## FeCoB (Pbcm), +0.75% uniaxial strain along [001]
GGA-PBE results
a: 5.014 Å
b-axis lattice constant: 5.020 Å
c: 4.236 Å
theoretical density: 7.823 g cm⁻³
⟨dNN⟩: 2.137 Å
min. B–1NN distance: 2.118 Å

## Sc3BSn (Pm-3m), -2% uniaxial strain along [111]
LDA results
lowest ω_opt(Γ) (< 0 if imaginary): 128.2 cm⁻¹

## HfTiNbN3 (P-3m1), P-3m1 order with 33% unlike pairs
GGA-PBEsol results
ΔEf: -1.71 eV/atom

## Hf2ZrC3 (P-3m1)
GGA-PBE results
ΔEf: -0.97 eV/atom

## perovskite-type RbNbO3 (Amm2)
AM05 results
mean atomic volume: 13.5 Å³/atom
experiment: volume 13.63 Å³/atom (300 K, diffraction)

## LuYZrTa (Pmm2), -0.75% biaxial strain in the (001) plane
GGA-PBEsol results
density of electronic states g(E) within roughly 0.2 eV on either side of the Fermi level: 1.001 states/eV per atom
average band velocity magnitude at EF: 2.537 10⁵ m/s
strain energy: 1.568 meV/atom
avg. in-plane stress (+ = tension): -1.153 GPa

## SnPbSe2 (R-3m), -3.6% biaxial strain in the (10-10) plane, other dimensions held
GGA-PBE results
remark: without LO-TO splitting
maximum zone-center phonon frequency (no LO-TO splitting): 152 cm⁻¹

## CuSnO2 (P4mm), +3% uniaxial strain along [100]
PBE+D3(BJ) results
c: 3.950 Å
theoretical density: 5.932 g cm⁻³
⟨dNN⟩: 2.036 Å
min. Sn–1NN distance: 2.252 Å
longest Sn bond length in the first coordination shell: 2.283 Å
mean ε_trans: -1.653 %

## Ti2AlSn (P6_3/mmc)
WC results
calculated energy band gap: 0.00 eV

## ordered Mg0.6Zn0.4O (C2/m), +0.8% biaxial strain in the (001) plane
GGA-PBE results
longest Mg bond length in the first coordination shell: 2.154 Å
lattice strain perpendicular to the (001) planes: -0.605 %

## Ti3ReS5Se3 (P3m1)
vdW-DF-cx results
density of electronic states g(E) within roughly 0.4 eV on either side of the Fermi level: 0.481 states/eV per atom

## Ba2NdSbO6 (R-3), -2.4% uniaxial strain along [0001]
GGA-PBEsol results
mean atomic volume: 15.4 Å³/atom
experiment: unstrained Ba2NdSbO6 (Fm-3m): volume 15.59 Å³/atom (diffraction)

## ordered Sn0.125Si0.875 (I-42m)
r2SCAN+rVV10 results
mean atomic volume: 21.6 Å³/atom

## ZrTiO4 (Cm), +1.6% uniaxial strain along [010]
GGA-PBEsol results
remark: doubtful
effective mass of electrons: 5.34 m₀

## ordered Sn0.5Si0.5O2 (Cmmm), -1.5% biaxial strain in the (001) plane, other dimensions held
LDA results
lowest ω_opt(Γ) (< 0 if imaginary): 107.9 cm⁻¹

## Pt3Co5Si8 (Cm)
GGA-PBE results
a: 11.92 Å
b-axis lattice constant: 6.674 Å
c: 5.271 Å
theoretical density: 8.746 g cm⁻³
⟨dNN⟩: 2.307 Å
β (conventional cell): 90.54 deg